Calculated properties

SevenNet-0 (machine-learned potential) gives HfFeGa2 (space group Cmcm) an arithmetic mean of the Voigt and Reuss shear moduli of 28.44 GPa, a modulus of elasticity (Hill average) of 78.65 GPa, a polycrystalline Poisson's ratio ν (Hill average) of 0.383, a longitudinal acoustic velocity (polycrystalline average) of 3.847 km/s, a polycrystalline transverse sound velocity of 1.677 km/s and a θD^el of 226.9 K. PET-OMat-S (machine-learned potential) predicts that ScAgTiSe₄ (space group #74) has a lowest optical-branch frequency at the BZ center (negative for an imaginary mode) of -65.77 cm-1. DFT-r2SCAN predicts that Ge₄Sn₂Te₃Se₃ (space group #12) has a formation energy of -0.1 eV/atom. DFT-PBEsol gives Hf₃Co₆B₃Si₂Ge (space group #42) a DOS within ~0.4 eV of EF of 0.517 states/eV per atom. DFT (LDA) predicts that BaYPdNiO5 (space group P4mm) (at 7.5 GPa) has a calculated VBM–CBM gap of 0.0 eV. DFT-r2SCAN gives Hf₂V₃Cu (space group #166) a R(589 nm) of 61.99 % and a real refractive index (193 nm) of 1.212. DFT-r2SCAN gives ordered In₀.₅Ga₀.₅P₀.₂₅Sb₀.₇₅ (space group #115) an arithmetic mean of the Voigt and Reuss shear moduli of 30.12 GPa, a modulus of elasticity (Hill average) of 75.98 GPa, a second-order elastic constant C11 of 98.76 GPa, a second-order elastic constant C12 of 21.43 GPa, a second-order elastic constant C13 of 38.93 GPa and a second-order elastic constant C33 of 81.27 GPa. PET-OMat-S (machine-learned potential) gives VNb (space group Pmm2) a formation energy of 0.1 eV/atom. DD-RSH-CAM predicts that InNbO4 (space group P2/c) (+2% biaxial strain in the (001) plane) has a calculated VBM–CBM gap of 5.7 eV. PET-OMat-S (machine-learned potential) gives Sc₈Ru₂ZnCu (space group #139) a formation energy of -0.3 eV/atom. DFT-HSE06 predicts that Ca₂Ni₂O₅ (space group #123) (ε_biax = +3.6% in the (110) plane, all other strains zero) (remark: doubtful) has a calculated VBM–CBM gap of 0.8 eV. DFT-r2SCAN predicts that La₂Zn₅In₃ (space group #115) has a V/N of 22 Å^3/atom. rev-vdW-DF2 predicts that Bi2SbTe3 (space group P-3m1) has a formation energy of -0.2 eV/atom. DFT-r2SCAN gives TaCo₃ (space group #194) a V/N of 12 Å^3/atom. Experimentally, TaCo3 (Pm-3m) has a volume of 12.36 Å³/atom (diffraction). MVS predicts that fluorite-type lead dioxide has a DOS within ~0.2 eV of EF of 0.204 states/eV per atom and a ⟨vF⟩ of 1.942 10⁵ m/s. DFT-r2SCAN predicts that AsTe₂ (space group #12) has a V/N of 30 Å^3/atom.